With DFT (PBEsol), we obtain for intermetallic YTi3Al8 (space group No. 160) an electronic DOS in a window of about ±0.4 eV centered on the Fermi energy of 0.516 states/eV per atom, a G_H of 84.16 GPa, a Hill-averaged Young's modulus of 199.5 GPa, a second-order elastic constant C11 of 217.1 GPa, a second-order elastic constant C12 of 51.45 GPa and a second-order elastic constant C13 of 53.00 GPa.

Calculations on scandium gold germanide (ScAuGe) (space group No. 216) (uniaxial [111] strain of -1.6%) with hybrid DFT (HSE06) yield a theoretical E_gap of 0.4 eV.

With DFT (PBEsol), we obtain for AlZrCN (space group No. 160) a bulk modulus B of 225 GPa.

When ZrS2 (1T trigonal (phase I), P-3m1) at ambient pressure is measured, the highest zone-centre phonon is 332.7 cm⁻¹ (powder, Raman scattering). With r²SCAN+D3(BJ), we obtain for zirconium sulfide (ZrS2) (space group No. 166) (at 1 gigapascals) (remark: without LO-TO splitting) a highest Γ-point phonon frequency of 331 cm⁻¹.

Calculations on intermetallic Ca3Cu2Ga (space group No. 123) with MACE-MPA-0 (machine-learned potential) yield a ΔE_f of -0.2 eV/atom.

Calculations on KNaSbH (space group No. 156) with MACE-MPA-0 (machine-learned potential) yield a G_H of 7.36 GPa, a Hill-averaged Young's modulus of 19.42 GPa, a second-order elastic constant C11 of 28.71 GPa, a second-order elastic constant C12 of 11.98 GPa, a second-order elastic constant C13 of 8.98 GPa and a second-order elastic constant C33 of 46.62 GPa.

Calculations on AcSBr (space group No. 129) with hybrid DFT (HSE06) (remark: without LO-TO splitting) yield a highest Γ-point phonon frequency of 252 cm⁻¹.

With PBEsol+D3(BJ), we obtain for Li2TlGaTe4 (space group I-4) (+1% uniaxial strain along [001]) a volume per atom of 30 Å^3/atom.

With DFT (PBEsol), we obtain for AuAg2In (space group P4/mmm) a bulk modulus B of 116 GPa.

With hybrid DFT (HSE06), we obtain for Ag2ZnGeTe4 (space group No. 121) a volume per atom of 31 Å^3/atom.

With DFT (r2SCAN), we obtain for intermetallic ScPdCu (space group No. 63) a volume per atom of 16 Å^3/atom.

With r²SCAN+D3(BJ), we obtain for Ti3Se5Te (space group No. 156) (at the lattice parameters of Zr3Se5Te) a ⟨d_NN⟩ of 2.628 Å and a mean distance between the titanium site and the 6 closest atoms of 2.643 Å.

Calculations on LaTlS2 (space group R-3m) with DFT (PBEsol) yield a harmonic mean of the directional hole effective masses of 0.393 m_e, a G_H of 23.04 GPa, a Hill-averaged Young's modulus of 59.24 GPa, a second-order elastic constant C11 of 82.21 GPa and a second-order elastic constant C12 of 28.56 GPa.

Calculations on intermetallic SrMgCd2Zn2 (space group No. 164) with hybrid DFT (HSE06) yield a min. optical phonon freq. at Γ (imag. as negative) of 54.64 cm⁻¹.

With B1WC, we obtain for ordered In0.25Al0.75N (space group No. 38) (uniaxial [100] strain of -1.6%) a theoretical smallest valence-to-conduction band gap at the same k-point of 3.056 eV.

With vdW-DF2, we obtain for strontium cadmium mercury arsenide (Sr4CdHgAs4) (space group No. 8) (remark: doubtful: the gap is so narrow that the bands may be crossed or inverted) a theoretical smallest valence-to-conduction band gap at the same k-point of 0.069 eV.